When H2 In1 K1 in Cmcm is calculated with SG4, the mean atomic volume is 21.1 Å³ per atom.

When LiRh2Mg in Fm-3m is calculated with r2SCAN, the mean atomic volume is 13.6 Å³ per atom.

Experimentally, CrSi2 (P6222) has a volume of 12.02 Å³/atom (diffraction). We ran MS0 on C40 CrSi2 in P6222 and found that its mean atomic volume is 11.6 Å³ per atom.

As measured, B4 Nb3 (Immm) has a volume of 10.97 Å³/atom (diffraction). We ran PBEsol on B4 Nb3 in Immm and found that its mean atomic volume is 10.3 Å³ per atom.

We ran rSCAN on Hf2MoSi6 in C222 and found that its mean atomic volume is 15.1 Å³ per atom.

When Be1 Se3 Zn2 in P3m1 is calculated with SevenNet-l3i5 (machine-learned potential), the mean atomic volume is 21.6 Å³ per atom.

When Au3 Ca1 Si6 Sr2 in C2/m is calculated with LDA, the mean atomic volume is 20.3 Å³ per atom.

Experiment gives unstrained AuSn (P63/mmc) a volume of 22.35 Å³/atom (diffraction). We ran HSE12 on δ-AuSn (-0.5% uniaxial strain along [0001]) and found that its mean atomic volume is 22.8 Å³ per atom.